- spinel Ni3O4: r2SCAN max. atomic moment 1.70 Bohr magnetons, saturation magnetization 0.00 T, magnitude of the spin polarisation P at the Fermi energy 100 %, energy advantage of parallel spin alignment over the best alternative arrangement -278.9 meV per magnetic atom
- TiTa2O6 (No. 136): r2SCAN+U max. atomic moment 1.15 Bohr magnetons, saturation magnetization 0.00 T, energy advantage of parallel spin alignment over the best alternative arrangement -12 meV per magnetic atom
- La2FeRhO6 (No. 14): r2SCAN max. atomic moment 3.78 Bohr magnetons, saturation magnetization 0.00 T, energy advantage of parallel spin alignment over the best alternative arrangement -28 meV per magnetic atom
- Li2FeF4 (I4/mmm): r2SCAN+U max. atomic moment 3.45 Bohr magnetons, saturation magnetization 0.00 T, energy advantage of parallel spin alignment over the best alternative arrangement -33 meV per magnetic atom
- GaCr5Se8 (No. 12): r2SCAN max. atomic moment 2.96 Bohr magnetons, saturation magnetization 0.58 T, energy advantage of parallel spin alignment over the best alternative arrangement 6 meV per magnetic atom
- BiFeO3 (No. 33): r2SCAN+U max. atomic moment 3.76 Bohr magnetons, saturation magnetization 0.00 T, energy advantage of parallel spin alignment over the best alternative arrangement -155 meV per magnetic atom [lab value: BiFeO3 (R3c): saturation magnetisation = 0.0146 T (nanostructure, 300 K, weak ferromagnetism, nanocrystalline film, from hysteresis loop); BiFeO3 (rhombohedrally distorted perovskite, R3c): ordered moment = 4.11 μB (single crystal, for Fe)]
- Fe3Pt (No. 223): r2SCAN max. atomic moment 3.05 Bohr magnetons, saturation magnetization 2.06 T, magnitude of the spin polarisation P at the Fermi energy 50 %, energy advantage of parallel spin alignment over the best alternative arrangement 243 meV per magnetic atom [lab value: Fe3Pt (Cu3Au (L1_2) type, ordered, Pm-3m): saturation moment per atom = 2.2 μB (extrapolated to 0 K, magnetization); Fe3Pt (Cu3Au type, Pm-3m): ordered moment = 2.7 μB (for Fe, 4.2 K, atomically ordered)]
- TcTe2 (C2/m): vdW-DF3-opt2 max. atomic moment 0.55 Bohr magnetons, saturation magnetization 0.00 T, magnitude of the spin polarisation P at the Fermi energy 0.00 %, energy advantage of parallel spin alignment over the best alternative arrangement -12 meV per magnetic atom